Compound; Symmetry; System; Method; Remark; Result; measured
ordered Hf0.5Zr0.5C; #123; (110) slab, 11.6 Å thin film; PW91; -; theoretical band gap 0.00 eV; -
Ga2NAs; R3m; C substituting for N, 1 in 7; GGA-PBEsol; -; substitution energy 1.14 eV; -
α-SnSe; Pnma; sheet, 1 layer; HSE06@PBE; doubtful: differences from other cells or methods may come from unequal k-meshes, smearings or other settings; ionization energy 4.52 eV; SnSe (orthorhombic (GeS-type, Pnma)): ionisation energy = 4.92 eV ((100) face, XPS secondary cut-off)
ordered Cd0.6Zn0.4Te; #44; -; MACE-MPA-0 (machine-learned potential); -; volume 33.8 Å³/atom; -
SnF2; #92; (001) slab, 8.5 Å thin film; PET-MAD-S 1.6 (machine-learned potential); -; surface energy 0.10 J/m2; -
zinc-blende SnC; F-43m; (110) surface, 3.6 Å film, hydrogen-capped; WC; -; theoretical smallest direct gap 3.452 eV; -
ordered Sc0.5In0.5N; #123; (110) slab, 9.1 Å thin film; PET-OMAD-S (machine-learned potential); -; surface energy 1.03 J/m2; -
InGa4YN6; #156; C_{N} center (site 3 of 6), substituted fraction x = 1/18; GGA-PBE; -; "theoretical widest gap near the Fermi level 1.101 eV; theoretical gap between filled and empty levels 0.000 eV"; -